DFT results

crystal	space group	system	functional	remark	result	observed
Ag$_{2}$GeSeTe$_{2}$	Cm	substitutional Sb impurity at the Te site, substituted fraction x = 1/12	r²SCAN	-	lattice constant a 7.517 Å; unit-cell parameter b 13.19 Å; c lattice constant 7.101 Å; mean dopant–neighbour distance over the 4 closest atoms 2.678 Å; per-atom volume change ΔV/V$_{0}$ -0.274 %	-
AlZnPtRu	F-43m	-	r²SCAN	-	lattice constant a 6.011 Å	-
ordered CdSe$_{0.75}$Te$_{0.25}$	Cm	-	r²SCAN	-	lattice constant a 16.32 Å; unit-cell parameter b 4.421 Å; c lattice constant 7.635 Å; mass density 5.552 g/cm³; average nearest-neighbor distance 2.683 Å; β (conventional cell) 117.9 deg	-
RuSc$_{2}$LiO$_{6}$	P2$_{1}$/c	substitutional Ca impurity at the Sc site, substituted fraction x = 1/8	r²SCAN	not the ground state	lattice constant a 5.064 Å; unit-cell parameter b 5.362 Å; c lattice constant 9.033 Å; mean dopant–neighbour distance over the 6 closest atoms 2.329 Å; per-atom volume change ΔV/V$_{0}$ 0.866 %	-
MnFe5Ge3	P-31m	Mo substituting for Mn (8-fold site), 1 in 4	GGA-PBEsol	-	lattice constant a 6.947 Å; c lattice constant 4.944 Å; mean dopant–neighbour distance over the 8 closest atoms 2.556 Å; per-atom volume change ΔV/V$_{0}$ 1.922 %	-
AgAuC$_{4}$N$_{4}$	P2/c	-	r²SCAN	-	lattice constant a 6.072 Å; unit-cell parameter b 5.245 Å; c lattice constant 13.07 Å	-
Mg$_{2}$AsPO$_{7}$	Cm	-	HSE	-	lattice constant a 6.480 Å; unit-cell parameter b 8.414 Å; c lattice constant 4.667 Å	-
1T-niobium disulfide	-	-	r²SCAN+D3(BJ)	-	lattice constant a 3.369 Å; c lattice constant 5.879 Å	NbS2 (P-3m1): a = 3.42, c = 5.938 Å (film, 293 K, synchrotron powder XRD)
Ti$_{2}$ZrHf$_{3}$N$_{6}$	P4/mmm	-	r²SCAN	-	lattice constant a 3.151 Å; c lattice constant 13.39 Å	-
rhombohedral perovskite LAO	-	substitutional Br impurity at the O site, substituted fraction x = 1/24	GGA-PBEsol	-	lattice constant a 5.405 Å; c lattice constant 13.30 Å; mean dopant–neighbour distance over the 2 closest atoms 2.261 Å; per-atom volume change ΔV/V$_{0}$ 4.678 %	-
AlVLa$_{3}$S$_{7}$	P6$_{3}$	-	r²SCAN	not the ground state	lattice constant a 10.12 Å; c lattice constant 6.245 Å	-
tetra-auricupride (CuAu)	-	substitutional Ge impurity at the Au site, 12.5% Ge doping	r²SCAN	-	lattice constant a 2.887 Å; c lattice constant 3.468 Å; mean dopant–neighbour distance over the 12 closest atoms 2.717 Å; per-atom volume change ΔV/V$_{0}$ -0.496 %	-
ZnMg$_{6}$O$_{7}$	I4/mmm	substitutional Ag impurity at the Mg site (site 3 of 3), 16.7% Ag doping	r²SCAN	-	lattice constant a 2.986 Å; c lattice constant 31.34 Å; mean dopant–neighbour distance over the 6 closest atoms 2.279 Å; per-atom volume change ΔV/V$_{0}$ 7.099 %	-
MoWTa$_{2}$O$_{11}$	R3m	substitutional Nb impurity at the Ta site (site 2 of 2), substituted fraction x = 1/4	r²SCAN+rVV10	-	lattice constant a 5.643 Å; c lattice constant 24.95 Å; mean dopant–neighbour distance over the 6 closest atoms 1.973 Å; per-atom volume change ΔV/V$_{0}$ 0.036 %	-
RhTaSi	Pnma	substitutional Ag impurity at the Rh site, 12.5% Ag doping	r²SCAN	-	lattice constant a 6.401 Å; unit-cell parameter b 3.743 Å; c lattice constant 7.342 Å; mean dopant–neighbour distance over the 4 closest atoms 2.486 Å; per-atom volume change ΔV/V$_{0}$ 0.947 %	-
MnPSe$_{4}$	C2/m	substitutional As impurity at the Se site (next to 1 Mn and 2 P), substituted fraction x = 1/24	rVV10	-	lattice constant a 11.86 Å; unit-cell parameter b 3.559 Å; c lattice constant 6.250 Å; mean dopant–neighbour distance over the 3 closest atoms 2.461 Å; per-atom volume change ΔV/V$_{0}$ -0.632 %	-